Simulation summary

1. ThGe [Fm3̄m]: PBEsol, at 300 K with vibrations volume at 300 K with vibrations by PBEsol 27.36 Å³ per atom; vs expt.: volume 27.63 Å³/atom (diffraction)
2. Ni2ZrAl [Fm-3m]: PBEsol, at 300 K with vibrations volume at 300 K with vibrations by PBEsol 14.05 Å³ per atom
3. L12 TiAl3 [Pm-3m]: PBEsol, at 300 K with vibrations volume at 300 K with vibrations by PBEsol 15.60 Å³ per atom
4. InTe [Fm-3m]: PBEsol, at 300 K with vibrations volume at 300 K with vibrations by PBEsol 29.77 Å³ per atom; vs expt.: volume 29.22 Å³/atom (diffraction)
5. Heusler ScNi₂Al: PBEsol, at 300 K with vibrations volume at 300 K with vibrations by PBEsol 13.55 Å³ per atom
6. Heusler Ni2HfAl [Fm-3m]: PBEsol, at 300 K with vibrations volume at 300 K with vibrations by PBEsol 13.80 Å³ per atom
7. L21 Pd₂HfAl: PBEsol, at 300 K with vibrations volume at 300 K with vibrations by PBEsol 16.24 Å³ per atom
8. rock-salt SnSb [Fm-3m]: PBEsol, at 300 K with vibrations volume at 300 K with vibrations by PBEsol 28.61 Å³ per atom; vs expt.: volume 28.79 Å³/atom (diffraction)